Calculations on a two-dimensional (2D) nanosheet of BiSb3Se2Te2S2 with HSE06@PBE yield an IP of 5.36 eV.

With PBE+D3, we obtain for a (001) slab of alpha-cristobalite SiO2 (space group P41212) (t_film = 5.3 Å) an IP of 7.77 eV. In experiments on SiO2 (amorphous), the ionisation energy is 9.4 eV.

Calculations on a (010) film of LaBO3 (about 8 Å thick) with r2SCAN yield an IP of 6.57 eV.

Calculations on a sheet of Sn2Ge2SeS7 with PBEsol (remark: doubtful) yield an IP of 6.42 eV.

Calculations on a (110) slab of rutile TiO2 (t_film = 9.7 Å) with rVV10 yield an IP of 7.55 eV. In the lab, it shows an ionisation energy of 8.2 eV ((110) face).

Calculations on a sheet of Sb2SSeTe (space group Pm) (3 layers) with PBE+D3 (remark: doubtful) yield an IP of 4.51 eV.

Calculations on a (001) slab of orthorhombic CsSrBr3 (cesium strontium bromide) (space group Pnma) (t_film = 12.1 Å) with PBEsol yield an IP of 6.57 eV.

Calculations on a two-dimensional (2D) nanosheet of monoclinic ordered In0.5Ga0.5Se (space group Cm) (thickness 1 layer) with rVV10 (remark: doubtful) yield an IP of 5.45 eV.

Calculations on a sheet of PbO (space group P4/nmm) (2 layers) with r²SCAN+rVV10 yield an IP of 4.54 eV.

With HSEsol, we obtain for the (100) surface of ZrO2 (space group P42/nmc) (7.2 Å film) an IP of 6.98 eV.

With PBEsol, we obtain for the (10-10) surface of wurtzite GaP (space group P63mc) (9.9 Å film) an IP of 5.14 eV. Experiment gives GaP (F-43m) an ionisation energy of 6.01 eV.

With PBE+D3(BJ), we obtain for a two-dimensional (2D) nanosheet of trigonal WSSe (space group P-3m1) (4-layer) an IP of 5.15 eV.

Calculations on a two-dimensional (2D) nanosheet of hexagonal BN (space group P-6m2) (thickness 1 layer) with PBE0@PBE yield an IP of 7.00 eV.

With optB88-vdW, we obtain for a (100) slab of tetragonal SnCd2F6 (tin cadmium fluoride) (space group I4/mmm) (t_film = 5.9 Å) an IP of 6.14 eV.

With LDA, we obtain for a two-dimensional (2D) nanosheet of 2H-WS2 (5-layer) an IP of 5.37 eV. When WS2 (R3m) is measured, the ionisation energy is 5.74 eV (film, 1 layer).

With PBEsol, we obtain for the (11-20) surface of InGaZnO4 (space group R3m) (8.3 Å film) an IP of 6.11 eV.

With LDA, we obtain for a (110) slab of cubic MgTe (magnesium telluride) (space group F-43m) (t_film = 6.9 Å) an IP of 5.88 eV.

With HSE06, we obtain for a two-dimensional (2D) nanosheet of rhombohedral ordered ZrNCl0.5Br0.5 (space group R3m) (3-layer) (remark: doubtful) an IP of 7.24 eV.

Calculations on a two-dimensional (2D) nanosheet of MoTe2 (molybdenum telluride) with PBE yield an IP of 4.88 eV.

With HSE03, we obtain for a sheet of Hf2TiSnS8 (space group Pm) (2 layers) (remark: doubtful) an IP of 6.82 eV.

With rev-vdW-DF2, we obtain for a two-dimensional (2D) nanosheet of monoclinic BiSbSeTe2 (space group P21/m) (thickness 1 layer) an IP of 5.22 eV.

With HSE06@PBE, we obtain for a (100) thin film of CsCNS (thickness ≈ 8 Å, O substituted for the outermost S) an IP of 6.07 eV.

With HSE03, we obtain for a two-dimensional (2D) nanosheet of ordered BiSbSe1.5Te1.5 (remark: doubtful) an IP of 5.86 eV.

Calculations on a (100) slab of monoclinic MgGeO3 (space group C2/m) (t_film = 6.2 Å) with PBE yield an IP of 7.87 eV.

With rSCAN, we obtain for a (001) thin film of CsI (cesium iodide) (thickness ≈ 12 Å, K substituted for the outermost Cs) an IP of 5.96 eV.

Calculations on the (110) surface of zinc-blende CdTe (space group F-43m) (7.0 Å film) with r²SCAN+D4 yield an IP of 5.48 eV. In experiments on it, the ionisation energy is 5.8 eV ((110) face).

With LDA, we obtain for a two-dimensional (2D) nanosheet of 2H ε-GaSe (3-layer) an IP of 5.51 eV. As measured, GaSe (P-6m2) has an ionisation energy of 5.4 eV (ultraviolet photoemission in ultrahigh vacuum).

With PBE, we obtain for a (11-20) slab of trigonal GaAlNP (space group P3m1) (t_film = 5.2 Å) an IP of 5.35 eV.

With PBE, we obtain for a (010) slab of orthorhombic BiSeI (space group Pnma) (t_film = 6.3 Å) an IP of 5.53 eV. Measurements on BiSeI (Pnma) find an ionisation energy of 6.3 eV (approximate, BiOI contamination on sample surface).

With PBEsol, we obtain for a (010) slab of monoclinic ordered Ga0.5Al0.5As (space group Cm) (t_film = 8.0 Å) an IP of 5.20 eV.

With AM05, we obtain for a two-dimensional (2D) nanosheet of As2Te3 an IP of 4.69 eV.

With HSE06, we obtain for a (100) thin film of ordered GaAs0.4Sb0.6 (approximately 8 Å thick, {110} in cubic notation) an IP of 5.08 eV.